Computed values

Rb2AuI [P4/mmm] by PBEsol => static dielectric constant κ 8
lanthanum yttriate [R-3] by PBEsol => static dielectric constant κ 19 [measured: LaYO3 (Pnma): static permittivity 29 (film, La2O3 and Y2O3 combined 1:1)]
ScBiS3 [R3c] by PBEsol => static dielectric constant κ 35
Ca3MgPBiI2 [Pm] by r2SCAN (remark: doubtful) => static dielectric constant κ 12
ordered BeSn0.5Si0.5P2 [I-4], +3% biaxial strain in the (001) plane by PBEsol (remark: doubtful) => static dielectric constant κ 13
post-perovskite MgGeO3 [Cmcm], +0.75% uniaxial strain along [010] by r2SCAN => static dielectric constant κ 21 [measured: unstrained MgGeO3 (Pbca): static permittivity 6.8 (polycrystal, microwave dielectric measurement)]
Cu2ZnBr4 [I-42m] by PBEsol (remark: doubtful) => static dielectric constant κ 7
Sr2HfPtO6 [C2/m] by PBEsol => static dielectric constant κ 19